Simulation summary

PBEsol gives rock-salt NbC [Fm-3m] (at 2 GPa) a C44 of 183.3 GPa, a Poisson's ratio (Hill) of 0.221, a speed of sound (longitudinal, polycrystalline) of 8.903 km s⁻¹, an aggregate shear-wave velocity V_S of 5.326 km s⁻¹ and an elastic Debye temperature θ_D of 790.5 K. In the lab, NbC (Fm-3m) at ambient pressure shows a Poisson's ratio of 0.22 (298 K) and a Debye temperature of 790 K (calorimetric, T³ term of the low-temperature heat capacity). In the lab, NbC (rock salt, Fm-3m) at ambient pressure shows a C44 of 150 GPa (single crystal). WC predicts that Li1 S2 Y1 [R-3m] (fixed LiYSe2 cell) has a hole eff. mass (directional harmonic avg.) of 0.902 m0. PBEsol predicts that C2 Ta1 Zr1 [R-3m] has an elastic Debye temperature θ_D of 641.5 K. PBEsol gives cubic rhenium trioxide (ε_biax = +1.2% in the (001) plane) (remark: doubtful) a N(E) within ~0.2 eV of E_F of 0.222 states/eV per atom. AM05 predicts that zinc-blende ZnSe [F-43m] (at 0.5 GPa) has a V/N of 22 Å³ per atom. In the lab, ZnSe (F-43m) at ambient pressure shows a volume of 22.55 Å³/atom (diffraction). PET-OMAD-S (machine-learned potential) gives β-BaZn2P2 a VRH shear modulus G of 33.96 GPa, a VRH-averaged elastic modulus E of 85.40 GPa, a C11 of 127.7 GPa, a C12 of 25.40 GPa, a C13 of 33.29 GPa and a C33 of 92.45 GPa. r2SCAN gives Ag1 Cu1 O1 [Cmme] a V/N of 15 Å³ per atom. r2SCAN gives C1 Hf1 N1 Ta1 [P4/mmm] a V/N of 11 Å³ per atom. B3LYP predicts that Be1 S3 Zn2 [P3m1] (ε_biax = +3% in the (10-10) plane) has a calculated band gap E_g of 4.1 eV. PBEsol gives hexagonal rhenium diboride (at a pressure of 4 GPa) a (V − V_0)/V_0 of -1.112 %. LAK gives Lu1 Mg3 Sc2 [P-3m1] (remark: doubtful: it includes the strain energy of another functional's geometry) a formation energy per atom of -0.1 eV atom⁻¹. r2SCAN predicts that Al5 Mo1 Nb1 Ti1 [P4/mmm] has a formation energy per atom of -0.3 eV atom⁻¹. PET-OMAD-S (machine-learned potential) gives α-silver gallium oxide [R-3m] (remark: without LO-TO splitting) a maximum zone-center phonon frequency (no LO-TO splitting) of 640 1/cm. When AgGaO2 (R-3m) is measured, the highest zone-centre phonon is 674 cm⁻¹ (3-layer polytype, powder, Raman). PBEsol gives α-lithia (under +1.5% shear between [001] and [110]) (remark: without LO-TO splitting) a maximum zone-center phonon frequency (no LO-TO splitting) of 538 1/cm. In the lab, unstrained Li2O (antifluorite, Fm-3m) shows a highest zone-centre phonon of 520 cm⁻¹ (powder, Raman spectroscopy). r2SCAN predicts that Al3 Pt2 [P-3m1] (at a pressure of 5 GPa) has a N(E) within ~0.2 eV of E_F of 0.164 states/eV per atom, a free-carrier plasma energy averaged over all directions of 5.615 eV, an intraband plasma frequency ω_p (E ∥ ab) of 6.146 eV, a c-axis Drude plasma frequency of 4.366 eV, a mean ρ_0 × λ over crystal directions of 16.95 10⁻¹⁶ Ω m² and a basal-plane ρλ of 14.14 10⁻¹⁶ Ω m². PBEsol gives KAsS2 [R-3m] (remark: doubtful) a hole eff. mass (directional harmonic avg.) of 1.016 m0. revPBE predicts that Al1 Cu2 Pt1 [I-4m2] has a calculated band gap E_g of 0.0 eV. LDA gives tetragonal strontium molybdate a CBM effective mass of 2.25 m0. PBEsol gives B1 Ga1 Sb2 [P-4m2] a D_calc of 5.887 g cm⁻³, an average distance from each atom to its closest neighbor of 2.405 Å, an a-axis lattice constant of 3.974 Å, a lattice parameter c of 5.787 Å and an avg. NN distance at the Sb site (4 neighbors) of 2.463 Å. PBEsol gives Ge3 Ti1 [I4/mmm] an average distance from each atom to its closest neighbor of 2.695 Å, an a-axis lattice constant of 3.811 Å, a lattice parameter c of 9.094 Å and an avg. NN distance at the Ge site (12 neighbors) of 2.876 Å. PBEsol gives Se1 Te1 Zn2 [P-4m2] a lowest optical-branch frequency at the BZ center (negative for an imaginary mode) of 56.88 1/cm, an average κ_L at 300 K of 12.45 W/(m K), a basal-plane (⊥ c) lattice thermal conductivity at T = 300 K of 12.62 W/(m K), a κ_ph ∥ c at 300 K of 12.10 W/(m K) and a lattice thermal conductivity (κ_xx + κ_yy + κ_zz)/3 at 300 K with one isotope per element of 12.92 W/(m K). PBEsol gives zinc-blende CdS [F-43m] (at 8 GPa) a CBM effective mass of 0.13 m0. Experimentally, CdS (hexagonal, P63mc) at ambient pressure has an electron mass of 0.21 m_e. GFN1-xTB (tight binding) gives 3C-SiC [F-43m] (-3.6% biaxial strain in the (001) plane) a calculated direct gap E_g,dir of 3.862 eV. Experimentally, unstrained SiC (3C, F-43m) has a smallest direct gap of 6.0 eV (298 K). r2SCAN predicts that wurtzite ZnS [P63mc] (-3% biaxial strain in the (0001) plane) has a V/N of 19 Å³ per atom. In the lab, unstrained ZnS (P63mc) shows a volume of 19.81 Å³/atom (diffraction). PET-OMAD-S (machine-learned potential) gives zircon-type calcium chromate a compression modulus of 75 GPa. When it is measured, the bulk modulus is 103.7 GPa. PBEsol predicts that half-Heusler MgCuBi has a C44 of 35.16 GPa, a Poisson's ratio (Hill) of 0.288, a speed of sound (longitudinal, polycrystalline) of 3.720 km s⁻¹, an aggregate shear-wave velocity V_S of 2.030 km s⁻¹ and an elastic Debye temperature θ_D of 243.5 K. r2SCAN gives Nb1 Ru3 Ti2 [P4/mmm] a N(E) within ~0.2 eV of E_F of 0.479 states/eV per atom, a free-carrier plasma energy averaged over all directions of 4.109 eV, an intraband plasma frequency ω_p (E ∥ ab) of 4.629 eV, a c-axis Drude plasma frequency of 2.793 eV, a mean ρ_0 × λ over crystal directions of 14.79 10⁻¹⁶ Ω m² and a basal-plane ρλ of 12.12 10⁻¹⁶ Ω m². WC predicts that niobium iron antimonide half-Heusler has a V/N of 17 Å³ per atom. PBEsol gives GaSb (gallium antimonide) (+1% axial strain in the [001] direction) an aggregate shear-wave velocity V_S of 2.354 km s⁻¹ and an elastic Debye temperature θ_D of 254.3 K. Experiment gives unstrained GaSb (F-43m) a transverse speed of sound of 2.52 km/s and a Debye temperature of 267 K. PBEsol predicts that α-NiS [P63/mmc] (at 5 GPa) has a (V − V_0)/V_0 of -2.890 %. r2SCAN predicts that α-Ti [P63/mmc] (remark: without LO-TO splitting) has a maximum zone-center phonon frequency (no LO-TO splitting) of 170 1/cm. PET-OMat-S (machine-learned potential) predicts that C2 W1 Zr1 [P-6m2] has a compression modulus of 267 GPa.